DFT results

MACE-MPA-0 (machine-learned potential) run on Zr2LaRbO6 [Amm2, orthorhombic] (remark: without LO-TO splitting) finished: ω_max(Γ) = 750 cm⁻¹
SevenNet-l3i5 (machine-learned potential) run on SnPbO2Se [I4mm, tetragonal] (remark: doubtful: it relaxed to a cell whose proportions differ from the given one's by over 8%; without LO-TO splitting) finished: ω_max(Γ) = 488 cm⁻¹
DFT (PBEsol) run on SnHfO4 [Cmmm, orthorhombic], shear strain of +1.5% between the [010] and [001] directions (remark: without LO-TO splitting) finished: ω_max(Γ) = 762 cm⁻¹
DFT (PBEsol) run on Al3Sc2YN6 [C2/m, monoclinic], (001) biaxial strain, ε = -1% (remark: without LO-TO splitting) finished: ω_max(Γ) = 708 cm⁻¹
Tersoff (force field) run on Ge3Si [P-4m2], +2% uniaxial strain along [001], other dimensions held (remark: without LO-TO splitting) finished: ω_max(Γ) = 418 cm⁻¹
DFT (PBEsol) run on LaLuO3 [P3m1], -0.75% biaxial strain in the (0001) plane (remark: without LO-TO splitting) finished: ω_max(Γ) = 526 cm⁻¹
DFT (PBEsol) run on Sr2HfTiO6 [I4/m] (remark: without LO-TO splitting) finished: ω_max(Γ) = 817 cm⁻¹
SevenNet-l3i5 (machine-learned potential) run on ScLaSe3 [P3m1, trigonal] (remark: doubtful: it relaxed to a cell whose proportions differ from the given one's by over 8%; without LO-TO splitting) finished: ω_max(Γ) = 197 cm⁻¹
DFT (PBEsol) run on 15R-ZnS [R3m] (remark: without LO-TO splitting) finished: ω_max(Γ) = 338 cm⁻¹; vs measured: ZnS (F-43m): highest zone-centre phonon 277.5 cm⁻¹ (16 K, Raman scattering)
CHGNet 0.3.0+D3(BJ) (machine-learned potential) run on Sc2AlN3 [P-3m1], +0.8% uniaxial strain along [0001] (remark: without LO-TO splitting) finished: ω_max(Γ) = 671 cm⁻¹
SevenNet-0 (machine-learned potential) run on GeC2O6 [C222, orthorhombic] (remark: without LO-TO splitting) finished: ω_max(Γ) = 1127 cm⁻¹
PBE+D3(BJ) run on PtTiS4 [P-3m1, trigonal] (remark: without LO-TO splitting) finished: ω_max(Γ) = 361 cm⁻¹